Simulation summary

rev-vdW-DF2 run on CdGe2I6 in P-3m1 finished: lattice constant a = 4.245 Å, lattice constant c = 20.70 Å
PBEsol run on K2BrCl in P4/mmm finished: lattice constant a = 4.532 Å, lattice constant c = 6.409 Å
r2SCAN run on Mo3GeSi5 in Fmm2 finished: lattice constant a = 4.558 Å, lattice constant b = 13.67 Å, lattice constant c = 7.877 Å
PBE+D3(BJ) run on α-magnesium chloride in R-3m finished: lattice constant a = 3.624 Å, lattice constant c = 17.60 Å, density = 2.369 g/cm³, mean distance to the nearest neighbour = 2.504 Å, mean spacing of the layers = 5.866 Å [expt.: a = 3.632, c = 17.795 Å (chloromagnesite, 298 K, X-ray diffraction), density = 2.32 g/cm³ (rhombohedral)]
r2SCAN run on TiSiC2 in P3m1 finished: lattice constant a = 3.188 Å, lattice constant c = 21.29 Å
PBE run on rhombohedral bismuth ferrite finished: lattice constant a = 5.620 Å, lattice constant c = 14.03 Å [expt.: a = 5.58, c = 13.857 Å (powder X-ray diffraction)]
r2SCAN+D3(BJ) run on molybdenum ditelluride (MoTe2) in P21/m finished: lattice constant a = 6.328 Å, lattice constant b = 3.501 Å, lattice constant c = 13.91 Å, density = 7.580 g/cm³, mean distance to the nearest neighbour = 2.733 Å, β of the conventional cell = 92.95 ° [expt.: a = 6.32, b = 3.469, c = 13.86 Å (1T' monoclinic, single crystal, 300 K, single-crystal X-ray diffraction, on the paper's own axes), density = 7.67 g/cm³ (β, monoclinic)]
PBEsol run on BaCaGa4O8 in Imm2, Cl at the O position (Cl_{O}) (site 1 of 3), doped with 12.5% chlorine finished: lattice constant a = 8.501 Å, lattice constant b = 9.364 Å, lattice constant c = 5.442 Å, mean distance from the doped site to its 2 nearest neighbours = 2.412 Å, change in volume per atom = 11.44 %